When hexagonal AlAsBN in No. 187 is calculated with PBE+D3(BJ), the volume per atom is 15 Å³/atom. We ran DFT-PBEsol on HfGeO4 in Cmmm and found that its computed band gap is 1.4 eV. When a rhombohedral Sb2SiZn(11-20) slab in No. 160 (d_slab = 10.7 Å) is calculated with DFT-PBEsol, the surface energy per unit area is 0.5 J m⁻². We ran DFT-PBE on a hexagonal AuMg3(0001) slab in No. 194 (d_slab = 17.1 Å) and found that its electronic density of states near the Fermi level (within about 0.2 eV) is 0.344 states/eV per atom. When the neutral V_P defect (site 4 of 5) in monoclinic ordered Ga0.4Al0.6P in No. 8 (supercell size: 30 atoms) is calculated with r2SCAN0, the computed largest gap near EF is 1.272 eV, the total spin magnetic moment of the cell is 1 Bohr magnetons and the maximum local spin moment is 0.236 Bohr magnetons. We ran DFT-PBEsol on NaPb2ReO6 in Fm-3m and found that its volume per atom is 13 Å³/atom. When SrCa in P4/mmm is calculated with DFT-PBE, the ΔHf is 0.0 eV atom⁻¹. We ran hybrid DFT (HSE06) on orthorhombic Ge2Si5 in No. 44 and found that its computed largest gap near EF is 1.018 eV and its computed HOMO-LUMO gap is 1.018 eV. When an isolated sheet of hafnium diselenide is calculated with DFT-PBEsol, the ionization potential (IP) is 5.5 eV. We ran DFT (r2SCAN) on the (001) surface of CrB in Cmcm (8.7 Å film) (remark: doubtful) and found that its work function Φ is 4.9 eV. When CrB (Cmcm) is measured, the work function is 3.03 eV (298 K). When a rhombohedral Al2CS(11-20) slab in No. 160 (d_slab = 3.5 Å) is calculated with DFT (r2SCAN), the surface energy per unit area is 0.8 J m⁻². We ran r2SCAN+D3(BJ) on an isolated sheet of rhombohedral ordered CdI1.5Cl0.5 in No. 166 (2-layer-thick film) and found that its electron affinity χ is 4.1 eV. We ran DFT (LDA) on monoclinic ordered PdSe1.5S0.5 in No. 7 (remark: doubtful: it includes the strain energy of another functional's geometry) and found that its ΔHf is -0.3 eV atom⁻¹. When BaMg2Pb2 in P4/nmm is calculated with SevenNet-0 (machine-learned potential), the volume per atom is 31 Å³/atom. Measurements on it find a volume of 30.27 Å³/atom (diffraction). When a tetragonal P2Pd2Sr(100) slab in No. 139 (d_slab = 4.2 Å) is calculated with DFT (r2SCAN), the nearest-neighbor distance averaged over all atoms is 2.435 Å, the distance between the top and bottom atomic planes of the slab is 2.486 Å and the closest atom–atom distance is 2.241 Å. We ran DFT-PBEsol on the neutral Sb_i defect in B1 yttrium antimonide (supercell size: 32 atoms) and found that its electronic density of states near the Fermi level (within about 0.4 eV) is 0.317 states/eV per atom. When monoclinic CSi2Sn in No. 8 is calculated with DFT-PBEsol, the volume per atom is 17 Å³/atom. When a cubic NiSiTi(110) slab in No. 216 (d_slab = 3.9 Å) is calculated with DFT (r2SCAN), the computed band gap is 0.2 eV. We ran optB88-vdW on a rhombohedral BaHfN2(11-20) slab in No. 160 (d_slab = 7.3 Å) and found that its electron affinity χ is 2.0 eV. When the (0001) surface of lonsdaleite (C) in P63/mmc (10.4 Å film, hydrogen-capped) is calculated with HSE06@PBE, the computed minimum vertical band gap is 3.096 eV. When bulk C (diamond, Fd-3m) is measured, the smallest direct gap is 7.3 eV (Γ25'v to Γ15c). When orthorhombic ordered NiGe0.5Si0.5 in No. 31 is calculated with MACE-MPA-0 (machine-learned potential), the ΔHf is -0.4 eV atom⁻¹. When the neutral Mo_Zr defect in hexagonal MoN2Zr in No. 187 (supercell size: 36 atoms) is calculated with DFT-PBEsol, the electronic density of states near the Fermi level (within about 0.4 eV) is 0.344 states/eV per atom. We ran DFT-PBEsol on a (010) surface slab of lanthanum borate (t ≈ 8 Å, outermost O atoms replaced with S) and found that its ionization potential (IP) is 5.4 eV. We ran PET-OMAD-S (machine-learned potential) on orthorhombic ordered In0.2Ga0.2Al0.6As in No. 44 (remark: without LO-TO splitting) and found that its highest Γ-point phonon frequency is 374 1/cm.